| compound | space group | case | theory | remark | result | measured |
|---|---|---|---|---|---|---|
| CsKMgTe₂ | P4̄m2 | - | PET-OMAD-S (machine-learned potential) | - | enthalpy of formation -0.72 eV atom⁻¹ | - |
| InAl₂AsP₂ | Cm | - | GGA-PBE | - | softest optical mode frequency at q = 0 (negative if unstable) 79.45 1/cm | - |
| WMo₆C₇ | P6̄m2 | -0.8% isotropic strain within the (112̄0) plane | GGA-PBEsol | - | DOS near EF (about ±0.4 eV) 0.213 states/eV per atom; energy relative to the unstrained structure 3.420 meV atom⁻¹; average in-plane stress (tensile positive) -6.739 GPa | - |
| Cd₂SnSe₃ | P3̄m1 | - | GGA-PBEsol | - | compression modulus 68 GPa | - |
| B5AlN6 | R3 | - | HSEsol | - | theoretical band gap Eg 6.44 eV | - |
| ordered Mg₀.₆Cd₀.₄O | I4/mmm | -1.2% isotropic strain within the (100) plane | LAK | doubtful | hole effective mass (harmonic mean over directions) 0.717 m₀ | - |
| HfNb₅C₃N₃ | Cm | - | WC | doubtful: it includes the strain energy of another functional's geometry | enthalpy of formation -1.01 eV atom⁻¹ | - |
| Ca₂CoAs₂O₈ | C2/m | - | r²SCAN | - | net magnetization 0.00 μB per atom | - |
| MnFe2Ni9 | P4/mmm | +0.75% biaxial strain in the (001) plane | MACE-MPA-0 (machine-learned potential) | - | average volume per atom 11.3 A^3/atom | - |
| K₂NaCl₃ | I4/mmm | - | GGA-PBE | - | hole effective mass (harmonic mean over directions) 1.966 m₀ | - |
| R-phase BiFeO₃ | - | - | WC | - | enthalpy of formation -1.44 eV atom⁻¹ | - |
| 3R-MoSSe | R3m | - | rev-vdW-DF2 | - | enthalpy of formation -0.85 eV atom⁻¹ | - |
| ordered PbS₀.₅Se₀.₅ | P4/mmm | - | PET-OMat-S (machine-learned potential) | - | average volume per atom 28.6 A^3/atom | - |
| Se | C2/m | at 1.5 GPa | r²SCAN | - | lattice parameter a 6.833 Å; unit-cell parameter b 3.781 Å; unit-cell parameter c 5.191 Å; density ρ 5.871 g/cc; average nearest-neighbor distance ⟨dNN⟩ 2.637 Å; d_min(Se–first shell) 2.614 Å | Se (gray (metallic), hexagonal, P3121) at ambient pressure: density = 4.81 g/cm³ (293 K) |
| ordered MoSe₁.₅Te₀.₅ | P3m1 | -0.75% [0001] uniaxial strain | PBE+D3(BJ) | - | softest optical mode frequency at q = 0 (negative if unstable) 32.54 1/cm | - |
| Mg₆S₃Te₂Se | P31m | +1% isotropic strain within the (0001) plane | PET-OMAD-S (machine-learned potential) | - | average volume per atom 26.6 A^3/atom | - |
| 4H-SiC | - | relaxed from P63mc | vdW-DF-C09 | - | enthalpy of formation -0.26 eV atom⁻¹ | formation enthalpy = -66.6 kJ/mol (4H) |
| orthorhombic Mo₂C | - | P = 7.5 GPa | r2SCAN+SOC | - | DOS near EF (about ±0.4 eV) 0.530 states/eV per atom | - |
| NaAg₄Sb₂ | R3̄m | - | PET-OMat-S (machine-learned potential) | - | compression modulus 35 GPa | - |
| Ga₃ScO₆ | R3̄ | 29% unlike-species pairs, R3̄ ordering | GFN1-xTB (tight binding) | - | energy relative to the ordered R3 structure 81.60 meV atom⁻¹ | - |
| Sc₃PbC | Pm3̄m | - | r²SCAN | - | DOS near EF (about ±0.2 eV) 0.500 states/eV per atom; Voigt–Reuss–Hill shear modulus 82.38 GPa; VRH-averaged elastic modulus E 195.0 GPa; c11 221.7 GPa; c12 43.37 GPa; c44 78.13 GPa | - |
| SnZrS₄ | - | two-dimensional (2D) nanosheet | GGA-PBEsol | - | CBM depth below vacuum 5.28 eV | - |
| Hg8S5Se3 | P3m1 | -0.8% uniaxial strain along [0001] | Stillinger-Weber (force field) | - | average volume per atom 26.1 A^3/atom | - |
| TeMoO₆ | - | two-dimensional (2D) nanosheet, keeping the WMoO₆ lattice | GGA-PBEsol | - | average nearest-neighbor distance ⟨dNN⟩ 1.817 Å; vertical height h between the lowest and highest atoms 6.426 Å; ⟨dNN⟩ (Te site, 5-fold coordination) 1.930 Å | - |
| BaMgSe₂ | R3̄m | P = 4 GPa | GGA-PBE | - | average volume per atom 26.3 A^3/atom | - |
| ordered Zr₀.₅Ti₄.₅Ge₃ | Amm2 | -1.6% isotropic strain within the (010) plane | PET-OMat-S (machine-learned potential) | - | energy relative to the unstrained structure 6.325 meV atom⁻¹; average in-plane stress (tensile positive) -4.001 GPa | - |
| AlB₇N₈ | Fmm2 | - | r2SCAN+D3(BJ) | - | average volume per atom 9.3 A^3/atom | - |
| ordered AlAs₀.₅Sb₀.₅ | R3m | +3% [112̄0] uniaxial strain | SevenNet-0 (machine-learned potential) | - | softest optical mode frequency at q = 0 (negative if unstable) 67.63 1/cm | - |
| Hg₂HfSe₄ | I4̄ | - | RPBE | - | electron effective mass 0.48 m₀ | - |
| NbMo₄ | R3̄m | - | GGA-PBEsol | - | density ρ 9.802 g/cc; average nearest-neighbor distance ⟨dNN⟩ 2.667 Å; lattice parameter a 3.009 Å; unit-cell parameter c 30.89 Å; ⟨dNN⟩ (Nb site, 12-fold coordination) 2.876 Å | - |
| InN | - | -3.6% isotropic strain within the (112̄0) plane | GFN1-xTB (tight binding) | without LO-TO splitting | highest-frequency Γ mode without LO–TO splitting 450 1/cm | InN (F-43m): highest zone-centre phonon = 457 cm⁻¹ (film, Raman scattering) |
| SiSSe | P3m1 | - | DFT-LDA | - | theoretical band gap Eg 0.49 eV | - |